First-principles data

CaF2-type platinum dialuminide (+2% (001) biaxial strain) was studied in RPBE, where its N(E) within ~0.2 eV of EF equals 0.409 states/eV per atom, its mean Fermi velocity ⟨vF⟩ equals 9.695 10⁵ m/s, its E_strained − E_unstrained equals 6.554 meV atom⁻¹ and its mean biaxial stress (tension positive) equals 2.884 GPa.
Within PBE, NiAl4 (C2/m) (at 10 GPa) is found to have a N(E) within ~0.2 eV of EF of 0.339 states/eV per atom.
SnIn (P4/mmm, #123) was studied in PBEsol, where its cell volume per atom equals 25.8 Å³ per atom.
CSiO4 (I41md, #109) (ε_[110] = -2.4%, uniaxial) was studied in HSE06@PBE, where its theoretical band gap Eg equals 7.15 eV.
Within PBEsol, SnSiC2 (P3m1, #156) is found to have a density ρ of 5.427 g cm⁻³, an average nearest-neighbour interatomic distance of 1.974 Å, a lattice parameter along the a axis of 3.320 Å, a cell length c of 10.95 Å and a mean distance between the tin site and the 4 closest atoms of 2.113 Å.
Within PBE, Sr2HfSnO6 (C2/m, #12) (remark: doubtful) is found to have a mh* (harmonic average over directions) of 2.099 m₀.
Within r2SCAN, CoNiTi2O6 (R3, #146) (ε_[0001] = +3.6%, uniaxial) (remark: not the ground state) is found to have a mean transverse normal strain of -0.831 %.
Within r2SCAN, Cu2NiIn (F-43m, #216) (pressurized to 10 GPa) is found to have a N(E) within ~0.2 eV of EF of 0.375 states/eV per atom and a mean Fermi velocity ⟨vF⟩ of 9.023 10⁵ m/s.
Sn2Pt2S7Se (Cm, #8) (ε_[100] = -1.5%, uniaxial) was studied in r2SCAN+rVV10, where its mh* (harmonic average over directions) equals 0.883 m₀.
Within PBE, MgZn4O5 (Cm, #8) (+1% (100) biaxial strain) is found to have a theoretical smallest direct gap of 1.044 eV. In experiments on Zn0.8Mg0.2O (alloy, Fm-3m), the smallest direct gap is 4.73 eV (film, abstract says band gap).
Pb3Sn2TiO9 (Pm) (-0.8% biaxial strain in the (001) plane) was studied in MACE-MPA-0 (machine-learned potential), where its cell volume per atom equals 13.8 Å³ per atom.
Within PBEsol, MoSi2-type TaNi2 (pressurized to 3 GPa) is found to have a N(E) within ~0.2 eV of EF of 0.440 states/eV per atom and a mean Fermi velocity ⟨vF⟩ of 4.187 10⁵ m/s.